When a (100) slab of IrSbTe (P213) is calculated with r2SCAN, the ionization potential is 4.98 eV.
When SrNiF4 (Cmc21) is calculated with a test of r²SCAN+U's magnetic order (no splitting calculated) (remark: not an altermagnet), the mean altermagnetic splitting in HSE06 is 0.000 eV.
When beta-Si3N4 is calculated with HSE06, the volume is 10.4 Å³/atom. In the lab, Si3N4 (P63/m) shows a volume of 10.40 Å³/atom (295 K, diffraction).
When AlSiTe (R-3m) is calculated with G0W0 with the Wannier-Mott model (from r²SCAN) (remark: with the binding by the Wannier-Mott model), the energy of the lowest direct exciton by G0W0 and the Bethe-Salpeter equation is 2.30 eV.
When Mg2PN3 (Cmc21) is calculated with r²SCANh, the calculated band gap is 5.08 eV. Experimentally, it has a band gap of 5.3 eV (powder, N K-edge X-ray emission and absorption spectroscopy).
When (CH6N3)(N3O4) (P-1) is calculated with r²SCAN+rVV10, the density is 1.82 g/cm³, the energy above competing phases is 448 meV/atom and the cohesive energy is 3.92 eV/atom.
When B20 CoSi (P213) is calculated with r2SCAN, the magnetic moment is 0.00 μB/atom.
We ran r2SCAN on a (110) slab of Ti2Pd2Cu (Cmcm) and found that its surface energy is 1.80 J/m2.
When a (40-3) slab of Y2Cl3 (C2/m) is calculated with r2SCAN, the surface energy is 0.12 J/m2.
When Ca5Al2 (Ibam) is calculated with r2SCAN, the volume is 32.0 Å³/atom.
We ran r²SCAN+U on ZnFeO(PO4) (Cc) and found that its density is 4.17 g/cm³ and its energy above competing phases is 38 meV/atom.
We ran r²SCAN+rVV10 on K3Cu3As2 (R-3m) and found that its formation energy is -0.38 eV/atom.
We ran HSE06 on Na5Ca2Al(PO4)4 (Cc) and found that its calculated band gap is 6.62 eV.
We ran r2SCAN on a (110) slab of TiPd2 (I4/mmm) and found that its surface energy is 1.64 J/m2.
When Ga8BiSb7 (F-43m) is calculated with r²SCAN+rVV10, the formation energy is -0.18 eV/atom.
We ran OFR2 on Fe3Co3Ga2 (Pmmm) and found that its magnetic moment is 1.39 μB/atom.
When Cu2SnS3 (Cc) is calculated with r²SCAN+rVV10, the density is 4.80 g/cm³, the energy above competing phases is 21 meV/atom and the cohesive energy is 3.92 eV/atom. In the lab, Cu2SnS3 (Cc) shows a density of 4.708 g/cm³ (monoclinic, X-ray density).
When LaGaTe2 (P21/m) is calculated with HSE06, the calculated band gap is 1.52 eV.
When a (100) slab of CaCoSi2 (P21/m) (no spin) is calculated with r2SCAN, the surface energy is 1.11 J/m2.
We ran r2SCAN on a (001) slab of BaFe2P2 (I4/mmm) and found that its work function is 1.51 eV.
We ran r2SCAN on the (112) surface of Pd15PtCd4 (P4/mmm) and found that its surface energy is 1.52 J/m2.
We ran r²SCAN+rVV10 on the (310) surface of PbI2Cl2 (C2/c) (remark: perhaps lowered by a distortion) and found that its surface energy is 0.14 J/m2.
We ran HSE06 on RbGe3As3 (Pnma) and found that its calculated least direct gap is 1.52 eV.
When SeS7 (C2/c) is calculated with r²SCAN+rVV10, the density is 2.44 g/cm³, the energy above competing phases is 12 meV/atom and the cohesive energy is 3.00 eV/atom.